Simulation summary

Sn2CoAuNi8 (No. 156) by DFT (LDA) → calculated band gap 0.00 eV
Ta4Ru5Ag (C2/m) by hybrid DFT (HSE06) → calculated band gap 0.00 eV
PbCu6Pt (No. 187) by r2SCAN-L → calculated band gap 0.00 eV
Au2Se (No. 224) by TM → calculated band gap 1.96 eV
Zr3HfO8 (No. 166) by DFT (r2SCAN) → calculated band gap 3.92 eV
Bi2O2S (No. 58), +1.5% biaxial strain parallel to (100), zero out-of-plane strain by hybrid DFT (HSE06) → calculated band gap 1.73 eV
Sn3Ge3Se5Te (No. 99), ε_biax = +0.8% in the (001) plane by hybrid DFT (HSE06) → calculated band gap 0.48 eV
Zr3Pt4Sb4 (I-42m) by HISS → calculated band gap 1.66 eV
WMo3S8 (No. 44) by HSE06+D3(BJ) → calculated band gap 1.41 eV
PtSnNbS6 (No. 156), at 2 gigapascals by hybrid DFT (HSE06) → calculated band gap 0.00 eV
Au4TeSe5 (I4/m), on the lattice of Ag4TeSe5 by hybrid DFT (HSE06) → calculated band gap 0.00 eV
Sc2SeTe2 (No. 166) by rVV10 → calculated band gap 0.21 eV
AlYO2S (No. 99), ε_biax = -2.4% in the (001) plane by hybrid DFT (HSE06) → calculated band gap 4.64 eV
Hg5MgTe6 (No. 156), +1.5% strain along the [11-20] axis, no transverse cell relaxation by DFT (r2SCAN) → calculated band gap 0.00 eV
PdTa3 (No. 65), at 12 gigapascals by MN12-L → calculated band gap 0.00 eV
MoW3S8 (No. 44) by rev-vdW-DF2 → calculated band gap 0.91 eV; vs experimental value: Mo0.25W0.75S2 (alloy, P63/mmc): optical gap 1.9 eV (1 layer, reflectance contrast at room temperature)